DFT results

HSE run on tetragonal LaCuOTe (lanthanum copper oxytelluride) (space group #129), geometry: r2SCAN finished: calculated least direct gap = 2.21 eV; vs experiment: band gap = 2.4 eV (powder, optical measurement)
rVV10 run on monoclinic lanthanum orthovanadate finished: volume = 14.2 Å³ per atom; vs experiment: volume = 13.90 Å³/atom (293 K, diffraction)
r²SCAN-L run on monoclinic TeCl4 (tellurium(IV) chloride) (space group #15) finished: volume = 31.0 Å³ per atom; vs experiment: volume = 29.59 Å³/atom (173 K, diffraction)
DFT-LDA run on nichromite (nickel(II) chromite) finished: magnetic moment = 0.14 μB per atom; vs experiment: saturation moment per atom = 0.043 μB (spinel)
r²SCANh run on chalcopyrite copper aluminum telluride finished: lattice constant a = 6.048 Å, lattice constant c = 11.970 Å; vs experiment: a = 5.976, c = 11.8 Å (chalcopyrite, 298 K)
HSE06+D3 run on nitrate of potash phase II finished: static dielectric constant = 4.2; vs experiment: static permittivity = 5 (niter)
SCAN run on rhombohedral perovskite caesium germanium iodide finished: formation energy = -0.90 eV per atom
r²SCAN+rVV10 run on monoclinic Ga4SnS7 (space group #7) finished: cohesive energy = 3.87 eV per atom
HSEsol run on beta-germanium monotelluride (remark: of the electrons alone, at long wavelengths) finished: refractive index = 8.65, birefringence = 0.000; vs experiment: GeTe (R3m): refractive index = 6 (polycrystal, 298 K, zero-frequency limit, electronic part only)
r²SCAN+rVV10 run on MnP-type platinum monogermanide (space group #62) finished: formation energy = -0.47 eV per atom; vs experiment: formation enthalpy = -90.79 kJ/mol (direct synthesis calorimetry)
revTPSS run on LaPd2As2 (space group I4/mmm) finished: longitudinal speed of sound = 4.51 km/s, transverse speed of sound = 2.31 km/s, Debye temperature = 287 K; vs experiment: Debye temperature = 261 K (calorimetric, low-temperature specific heat)
HSE06+D3 run on monoclinic perovskite bismuth manganese trioxide (space group #15) finished: lattice constant a = 9.476 Å, lattice constant b = 5.565 Å, lattice constant c = 9.800 Å, cell angle β = 110.99 degrees; vs experiment: a = 9.541, b = 5.613, c = 9.863 Å (polycrystal, 300 K, neutron powder diffraction, on the paper's own axes)